Within PET-OMat-S (machine-learned potential), MoRuRhPt (Pmmm) (remark: without LO-TO splitting) is found to have an ω_max(Γ) of 197 cm⁻¹. Y2RhAuAl4 (Amm2) was studied in DFT-r2SCAN, where its formation energy from the elements equals -0.8 eV per atom. AgCu2AsTe4 (I-42m) was studied in r2SCAN+SOC, where its formation energy from the elements equals -0.1 eV per atom. Within Stillinger-Weber (force field), Hg5Se4Te (R3m) (+1.2% uniaxial strain along [0001]) is found to have a strain energy per atom of 0.722 meV atom⁻¹ and a uniaxial normal stress (compression negative) of 0.665 GPa. Within DFT-r2SCAN, Al2GeSe (I-42d) (+1% biaxial strain in the (001) plane) is found to have an ε_s of 12. Within DFT-PBEsol, TaTi2N3 (P31m) is found to have a formation energy from the elements of -1.2 eV per atom. Within DFT-HSE06, W2IrPt (I4/mmm) (remark: doubtful: it includes the strain energy of another functional's geometry) is found to have a formation energy from the elements of -0.3 eV per atom. Within DD-RSH-CAM, LiRuF6 (P312) (-1.2% biaxial strain in the (0001) plane) is found to have a largest local spin magnetic moment μ_spin of 2.104 Bohr magnetons. KNaPH (P3m1) was studied in DFT-PBEsol, where its lowest q = 0 optical phonon frequency ν_opt (minus sign if imaginary) equals 79.81 cm⁻¹, its average ε_∞ equals 5.008 and its zero-frequency electronic refractive index (directional average) equals 2.238. Hf3SSe3Te2 (P3m1) was studied in r2SCAN+D3(BJ), where its average volume per atom equals 27 Å³/atom. Within HISS, NiAg3 (I4/mmm) is found to have an average volume per atom of 16 Å³/atom. Ba3Lu4O9 (R3) (-2.4% biaxial strain in the (10-10) plane) was studied in DFT-PBEsol, where its calculated bandgap equals 3.5 eV. Experiment gives unstrained Ba3Lu4O9 (R3) a band gap of 5.64 eV (powder, diffuse reflectance). K2CdSiTe4 (I-42m) was studied in PET-OMAD-S (machine-learned potential), where its formation energy from the elements equals -0.6 eV per atom. AgCuZnSiS4 (I-4) was studied in DFT-HSE06, where its calculated minimum direct energy gap equals 2.379 eV. alpha-BeI2 (Ibam) was studied in r2SCAN+D3(BJ) (remark: without LO-TO splitting), where its ω_max(Γ) equals 499 cm⁻¹. C15 NbCr2 (Fd-3m) (+0.5% biaxial strain in the (001) plane) was studied in r2SCAN+rVV10, where its average volume per atom equals 14 Å³/atom. In experiments on unstrained NbCr2 (Fd-3m), the volume is 14.13 Å³/atom (diffraction).